First-principles data

Calculations on magnesium metagermanate (MgGeO₃) (R32) (+1.6% equibiaxial strain in (112̄0), other strain components zero) with HSE06@PBE yield a computed direct gap Eg,dir of 4.577 eV. In experiments on unstrained MgGeO3 (Pbca), the optical gap is 5.68 eV (polycrystal, 295 K, diffuse reflectance). Calculations on Mg₃S₇SeZn₅ (P3m1) (-1% biaxial strain parallel to (112̄0)) with HSE06@PBE yield a computed direct gap Eg,dir of 2.848 eV. With GGA-PBEsol, we obtain for ordered PbS₀.₅Se₀.₅ (R3̄m) a computed direct gap Eg,dir of 0.179 eV. Experiment gives PbS0.5Se0.5 (alloy, Fm-3m) a band gap of 0.33 eV (300 K). With HSE06@PBE, we obtain for CHfOSr (R3m) a computed direct gap Eg,dir of 1.847 eV. Calculations on ordered In₀.₇₅Ga₀.₂₅Se (P3m1) with PBE0 yield a computed direct gap Eg,dir of 1.797 eV. With HSE06@PBE, we obtain for GeO₆Si₂ (C222) (+3% equibiaxial strain in (010), other strain components zero) a computed direct gap Eg,dir of 6.212 eV. Calculations on SSe₂TeZn₄ (I4̄) (uniaxial [100] strain of +2.25%) with HSE06@PBE yield a computed direct gap Eg,dir of 2.004 eV. Calculations on lanthanum manganite (LaMnO₃) (R3̄c) (NM calculation) with HSE yield a computed direct gap Eg,dir of 0.519 eV. With GLLB-SC, we obtain for ordered Sn₀.₂₅Si₀.₇₅O₂ (C2/m) a computed direct gap Eg,dir of 5.602 eV. Calculations on ilmenite-type magnesium metasilicate (at a pressure of 2.5 GPa) with HSE06@PBE yield a computed direct gap Eg,dir of 8.371 eV. Experiment gives MgSiO3 (enstatite, Pbca) at ambient pressure a band gap of 8.8 eV (300 K, normal-incidence specular reflectance). With HSE06@PBE, we obtain for RbAu3Se2 (P-3m1) (+0.75% uniaxial strain along [0001]) a computed direct gap Eg,dir of 2.624 eV. Calculations on Ba₂BiO₆Ta (I4/m) (constrained to the Sr₂BiTaO₆ lattice) with LDA yield a computed direct gap Eg,dir of 2.331 eV. When Ba2BiO6Ta (R-3) is measured, the band gap is 3.2 eV (film, 40 nm, optical absorption). Calculations on 2H-aluminium phosphide with LDA (VWN) yield a computed direct gap Eg,dir of 2.274 eV. When AlP (zincblende, F-43m) is measured, the smallest direct gap is 3.58 eV (300 K). With HSE06+D4, we obtain for AlGaIn₂O₆ (Cm) a computed direct gap Eg,dir of 3.055 eV. Calculations on an ultrathin sheet of ordered GeS₀.₅Se₀.₅ with GGA-PBEsol yield a computed direct gap Eg,dir of 1.043 eV. With r²SCAN, we obtain for Au₆Cs₄S₅ (P31m) (at a pressure of 1 GPa) a computed direct gap Eg,dir of 2.569 eV. Calculations on ordered In₀.₅Al₀.₅Sb (P3m1) (+0.5% biaxial strain parallel to (0001)) with GGA-PBEsol yield a computed direct gap Eg,dir of 0.388 eV. Calculations on ordered Hf₀.₅Ti₀.₅O₂ (P4̄2₁m) with HSE06+D3(BJ) yield a computed direct gap Eg,dir of 4.111 eV. Calculations on an ultrathin sheet of PtS₄Se₂Sn₂ with GGA-PBE yield a computed direct gap Eg,dir of 1.724 eV. With PBE0@PBE, we obtain for a sheet of WMoS4 a computed direct gap Eg,dir of 3.048 eV. With HSE06@PBE, we obtain for rock-salt PbTe (Fm-3m) (-2% uniaxial strain along [001]) a computed direct gap Eg,dir of 1.077 eV. In experiments on unstrained PbTe (rocksalt, Fm-3m), the smallest direct gap is 0.32 eV (300 K). Calculations on cubic antiperovskite Ca₃NP with HSE06@PBE yield a computed direct gap Eg,dir of 1.931 eV. Calculations on HI₂Na₃ (P4/mmm) with HSE06@PBE yield a computed direct gap Eg,dir of 4.800 eV. With GGA-PBE, we obtain for ordered Ge₀.₇₅Si₀.₂₅ (P3̄m1) (uniaxial [0001] strain of -0.8%) (remark: doubtful: the gap is so narrow that the bands may be crossed or inverted) a computed direct gap Eg,dir of 0.160 eV. Calculations on MgO₆Sn₅ (P4mm) (+3% biaxial strain parallel to (001)) with HSE06@PBE yield a computed direct gap Eg,dir of 2.204 eV. With GGA-PBE, we obtain for cubic BiRb₃ (uniaxial [110] strain of +1.6%) (remark: doubtful: the gap is so narrow that the bands may be crossed or inverted) a computed direct gap Eg,dir of 0.175 eV. With HSE, we obtain for K2Te3 (Pnma) (+1.5% biaxial strain in the (001) plane) (remark: doubtful: the k-points may have missed a band edge, or a crossing of bands) a computed direct gap Eg,dir of 1.601 eV. Calculations on hexagonal LaCl3 (P63/m) (-2.4% biaxial strain in the (0001) plane) with GW (G₀W₀@PBE) yield a computed direct gap Eg,dir of 7.326 eV. As measured, unstrained LaCl3 (P63/m) has a band gap of 7.0 eV. Calculations on CdMgZn2Se4 (P-42m) (+2.4% biaxial strain in the (110) plane, other dimensions held) with HSE06@PBE yield a computed direct gap Eg,dir of 1.836 eV. With GGA-PBE, we obtain for C₅Pb₂Si₃ (Cm) (constrained to the Sn₂Si₃C₅ lattice) a computed direct gap Eg,dir of 1.137 eV. With TPSS, we obtain for cubic perovskite lead hafnate a computed direct gap Eg,dir of 2.466 eV. In experiments on PbHfO3 (perovskite, Pbam), the band gap is 3.4 eV (optical measurement). With PBE+D3, we obtain for magnesium metastannate (MgSnO₃) (Pnma) a computed direct gap Eg,dir of 1.682 eV.